First-principles data

Sc2O2S in P63/mmc, +1% uniaxial strain along [1-100]
functional: PBEsol
directionally averaged hole effective mass (harmonic mean): 0.825 m_e
strain-induced change in total energy: 0.633 meV/atom
uniaxial stress (+ tensile, − compressive): 1.678 GPa

monostrontium ruthenate in I4/mcm, No. 140, +1.5% biaxial strain in the (110) plane, other dimensions held
functional: r²SCAN
remark: doubtful
strain-induced change in total energy: 7.093 meV/atom

AlAg in R-3m, No. 166, started as CuPt type
functional: PET-MAD-S 1.6 (machine-learned potential)
mean atomic volume: 16.5 A^3/atom

C15 Zn2Mg
functional: r²SCAN
frequency of the lowest Γ-point optical mode (negative values denote imaginary frequencies): 84.81 cm-1

WMo3S8 in P-6m2, +1% biaxial strain in the (0001) plane
functional: PET-OMat-S+D3(BJ) (machine-learned potential)
strain-induced change in total energy: 2.826 meV/atom
mean biaxial stress (tension positive): 2.562 GPa

Al3B3N4Sb2 in P3m1, No. 156
functional: LDA
remark: doubtful
density of states N(E) averaged over approximately E_F ± 0.4 eV: 0.171 states/eV per atom

WNbSe4 in P-6m2, No. 187, on the lattice of NbWS4
functional: PBE
density of states N(E) averaged over approximately E_F ± 0.2 eV: 0.469 states/eV per atom

W6Mo in Fmmm, +1.5% uniaxial strain along [010]
functional: PET-OMat-S (machine-learned potential)
mean atomic volume: 16.2 A^3/atom

GaAg2 in P-62m, No. 189, at 6 GPa
functional: LDA
remark: doubtful
N(E_F): 0.311 states/eV per atom

H2YGaO4 in Pm, No. 6, -3% biaxial strain in the (001) plane
functional: PBE
cell parameter a: 4.543 angstrom
unit-cell edge length b: 3.186 angstrom
lattice parameter c: 5.322 angstrom
mass density: 4.842 g/cm³
mean nearest-neighbour (NN) spacing: 1.425 angstrom
shortest bond length from H to its first coordination sphere: 1.025 angstrom

Mg7SeSTe5 in Cm, No. 8
functional: LDA
mean atomic volume: 29.6 A^3/atom

Ga2AsCl in Pmn2_1, No. 31
functional: GW (G0W0@PBE)
calculated min. direct gap: 1.698 eV

WVCN in P3m1, No. 156
functional: r²SCAN
density of states N(E) averaged over approximately E_F ± 0.2 eV: 0.170 states/eV per atom
average v_F: 2.918 10⁵ m/s

ordered Cd0.75Hg0.25S0.5Se0.5 in Pmm2, No. 25
functional: PET-OMat-S (machine-learned potential)
frequency of the lowest Γ-point optical mode (negative values denote imaginary frequencies): 28.32 cm-1

GeSi3O8 in Immm
functional: PET-OMAD-S+D3(BJ) (machine-learned potential)
mean atomic volume: 8.1 A^3/atom

4H-SiC in P63mc, -4.5% biaxial strain in the (0001) plane
functional: PET-OMat-S (machine-learned potential)
mean atomic volume: 9.7 A^3/atom
experiment: unstrained SiC (R3m): volume 10.35 Å³/atom (diffraction)